Computed values

crystal  symmetry  case  theory  remark  result  experiment
SrAgO$_{2}$  P4/mmm, tetragonal  -  HSE06  without LO-TO splitting  highest-frequency Γ mode without LO–TO splitting 557 cm⁻¹  -
Ba2MnTeO6  Fm-3m  +0.75% biaxial strain in the (001) plane  PBE0  not the ground state  lowest zone-center optical phonon frequency (negative if imaginary) 94.77 cm⁻¹  -
BaSrZrPdO$_{6}$  F$\bar{4}$3m, cubic  -  r2SCAN+D3(BJ)  -  average high-frequency dielectric constant 6.064; n$_{avg}$ (long-wavelength limit, mean over directions) 2.462; signed birefringence (n$_{ε}$ − n$_{ω}$) 0.000  -
BaTaNbF$_{6}$  P312, trigonal  -  PBEsol  -  formation enthalpy -2.73 eV per atom  -
ScInCu2O4  P-6m2  2 + 2 superlattice  HSE06  -  calculated energy gap 1.92 eV  -
Al$_{3}$Ga$_{2}$PAs$_{4}$  Imm2, orthorhombic  -  TPSS  -  calculated energy gap 1.46 eV  -
GaAl$_{6}$As$_{5}$Sb$_{2}$  R3m, rhombohedral  -  r²SCAN  -  atomic volume 24.7 Å3/atom  -
NaLi$_{2}$N  I$\bar{4}$m2, tetragonal  -  v2-sregTM  doubtful: the gap is so narrow that the bands may be inverted  electron effective mass m* 0.14 m_0  -
Y$_{2}$Mn$_{2}$CoNiGe$_{4}$  C222, orthorhombic  -  HISS  doubtful  atomic volume 17.6 Å3/atom  -
Zr$_{4}$InB$_{2}$Se  P$\bar{6}$m2, hexagonal  -  r2SCAN+rVV10  -  DOS near E$_{F}$ (about ±0.2 eV) 0.433 states/eV per atom  -
Ca$_{2}$La$_{2}$CuAgP$_{4}$  Cm, monoclinic  -  WC  -  calculated min. direct gap 0.224 eV  -
WTe$_{2}$  R3m, rhombohedral  +3% (0001) biaxial strain  rev-vdW-DF2  -  elastic strain energy 19.38 meV per atom; mean in-plane stress σ$_{∥}$ (positive = tensile) 4.026 GPa  -
SnSi$_{3}$CGe$_{3}$  R3m, rhombohedral  -  MACE-MPA-0 (machine-learned potential)  -  atomic volume 20.4 Å3/atom  -
CsRb$_{2}$Na$_{3}$Sb$_{2}$  R$\bar{3}$m, rhombohedral  -  r2SCANh  -  calculated energy gap 1.14 eV  -
SrAg5Zn  I-4m2  -  SevenNet-l3i5 (machine-learned potential)  -  isotropic shear modulus μ (Hill approximation) 13.38 GPa; Young's modulus (Voigt–Reuss–Hill average) 37.57 GPa; c$_{11}$ 73.12 GPa; c$_{12}$ 65.46 GPa; c$_{13}$ 48.70 GPa; c$_{33}$ 122.4 GPa  -
K$_{4}$InI$_{5}$  I4/m, tetragonal  -  r²SCAN  -  density 3.397 g/cc; average nearest-neighbor distance 3.531 Å; a-axis lattice constant 11.20 Å; lattice parameter c 7.065 Å; average distance between I and its 6 nearest neighbours 3.538 Å  -
ScN  P$\bar{6}$m2, hexagonal  -  LDA  -  atomic volume 11.1 Å3/atom  ScN (Fm-3m): volume 11.46 Å³/atom (diffraction)
Au$_{2}$GeSSe$_{2}$  Cmc2$_{1}$, orthorhombic  -  PBEsol  -  calculated min. direct gap 0.687 eV  -
Hf2TiSe5S  Cm  -  r2SCAN+D3(BJ)  -  largest normal-mode wavenumber at the simulation cell's Brillouin-zone center 315.6 cm⁻¹  -
LaNiO4  P-1  +2% uniaxial strain along [001], other dimensions held  PBEsol  without LO-TO splitting  highest-frequency Γ mode without LO–TO splitting 906 cm⁻¹  -
TiNb$_{5}$  Cmmm, orthorhombic  7.5 GPa  vdW-DF-cx  -  DOS near E$_{F}$ (about ±0.2 eV) 1.505 states/eV per atom  -
IrAsSe  P2$_{1}$3, cubic  -  DD-RSH-CAM  -  calculated energy gap 1.93 eV  -
Na$_{2}$LiAg$_{2}$AuC$_{6}$  C2, monoclinic  -  PBEsol  -  average high-frequency dielectric constant 4.088; n$_{avg}$ (long-wavelength limit, mean over directions) 2.022  -
LiAlSe2  P-3m1, #164  -  B1WC  -  calculated energy gap 2.70 eV  LiAlSe2 (Pna21): band gap 3.6 eV (powder, optical band gap)